DFT results

At the GGA-PBE level, dysprosium nickel phosphide (DyNi₄P₂) (P4₂/mnm, #136) shows a lattice parameter along the a axis of 7.074 angstrom and a unit cell dimension c of 3.609 angstrom.
In the lab, CdTe (F-43m) shows a volume of 34.01 Å³/atom (diffraction). At the PET-OMAD-S (machine-learned potential) level, wurtzite CdTe (P63mc) shows an average volume per atom of 34.3 Å^3/atom.
Experimentally, AlAs (zincblende, F-43m) at ambient pressure has a band gap of 2.15 eV (300 K, indirect, excitonic gap, photoluminescence). According to B3PW91, B3 aluminum arsenide (under 3 GPa) has a calculated E_gap of 2.64 eV.
According to GGA-PBEsol, Ti2NbCN2 (P-3m1) (-1.5% biaxial strain in the (0001) plane) has a strain perpendicular to the (0001) plane of 1.270 %.
At the GGA-PBE level, Hf2Ti2C3N (R3m) (at 6 GPa) shows a density of electronic states g(E) within roughly 0.2 eV on either side of the Fermi level of 0.182 states/eV per atom.
According to GGA-PBEsol, BaInBO₃F₂ (P6̄2c, #190) (remark: doubtful) has a mh* (harmonic average over directions) of 2.769 m_0.
According to LDA, hafnium tantalum oxide (HfTaO₄) (P2₁/c, #14) (remark: doubtful) has a density of electronic states g(E) within roughly 0.4 eV on either side of the Fermi level of 0.448 states/eV per atom.
At the MACE-MPA-0 (machine-learned potential) level, SiGeO₄ (I4₁md, #109) shows an average volume per atom of 8.9 Å^3/atom.
According to GGA-PBE, cubic lanthanum aluminate (Pm3̄m, #221) (remark: doubtful: it includes the strain energy of another functional's geometry) has an energy relative to the Imma phase of 5.75 meV per atom.
According to GGA-PBEsol, BaSrTi₂O₆ (BST50) (Amm2, #38) (cell parameters taken from BaSrZr₂O₆) has an average nearest-neighbor distance of 2.052 angstrom and a ⟨dNN⟩ (Ti site, 6-fold coordination) of 2.088 angstrom.
According to GGA-PBE, rutile hafnium oxide (biaxial ε∥ = +1.2%, (001) plane) has an E_strained − E_unstrained of 3.795 meV per atom and an average in-plane stress (σxx + σyy)/2 (tensile > 0) of 4.205 GPa.
At the GFN1-xTB (tight binding) level, ZrTi3O8 (Cm) (+2.4% biaxial strain in the (100) plane) (remark: doubtful) shows an average electron effective mass of 3.73 m_0.
According to PW91, Sr2ScReO6 (Fm-3m) (+2.25% biaxial strain in the (001) plane) (remark: doubtful) has a spin polarization around the Fermi energy of 36.00 % and a maximum local spin moment of 0.565 μB.
At the EAM (force field) level, NiCu5 (C2/m) (+1% biaxial strain in the (001) plane) shows an E_strained − E_unstrained of 1.988 meV per atom and an average in-plane stress (σxx + σyy)/2 (tensile > 0) of 2.669 GPa.
At the MACE-MPA-0 (machine-learned potential) level, barium vanadium oxide (BaVO₃) (Pm3̄m, #221) shows a polycrystalline longitudinal sound velocity of 6.520 km s⁻¹, an isotropic aggregate VS of 3.383 km s⁻¹ and a Debye temperature derived from elastic moduli of 481.0 K.
When PbSnO3 (Fd-3m) is measured, the band gap is 2.8 eV (powder, UV-vis diffuse reflectance). According to HSE06@PBE, cubic perovskite lead metastannate has a calculated minimum direct band gap of 4.152 eV.
According to GGA-PBEsol, Pb2HfNbO6 (P4/mmm) (-1% uniaxial strain along [001]) has an E_strained − E_unstrained of 1.334 meV per atom and a longitudinal stress in uniaxial tension (+) or compression (−) of -2.895 GPa.
At the PET-MAD-S 1.6+D3(BJ) (machine-learned potential) level, magnesium zinc sulfide (MgZn₅S₆) (Cm, #8) (+2% uniaxial strain parallel to [001]) shows an E_strained − E_unstrained of 1.818 meV per atom and a longitudinal stress in uniaxial tension (+) or compression (−) of 1.491 GPa.
According to GGA-PBE, Li3GeC2 (Imm2) (on the lattice of Li3SnC2) has an average nearest-neighbor distance of 1.930 angstrom and a first-shell ⟨d⟩ at the Ge site of 1.777 angstrom.
According to GGA-PBE, the Ti-Co-Al compound Ti₈Co₇Al₁₅ (Imm2, #44) has an average volume per atom of 14.1 Å^3/atom.
According to vdW-DF-cx, full-Heusler MoCo₂Si (remark: doubtful) has an average volume per atom of 11.8 Å^3/atom.
At the GGA-PBE level, hafnium titanium molybdenum silicide (Hf₂TiMoSi₄) (Pm, #6) shows an enthalpy of formation of -0.61 eV atom⁻¹.
At the PET-OMat-S (machine-learned potential) level, NbSi₂C₃ (P3m1, #156) (biaxial ε∥ = -3.6%, (112̄0) plane) shows an E_strained − E_unstrained of 41.65 meV per atom and an average in-plane stress (σxx + σyy)/2 (tensile > 0) of -16.02 GPa.
At the GGA-PBE level, HfZr2TiO8 (Cmm2) (+2.4% biaxial strain in the (001) plane) shows a lattice parameter along the a axis of 6.973 angstrom, a unit-cell edge length b of 6.984 angstrom, a unit cell dimension c of 6.287 angstrom, a calculated density of 5.822 g cm⁻³, an average nearest-neighbor distance of 2.044 angstrom and a minimum distance from Hf to its nearest neighbors of 2.085 angstrom.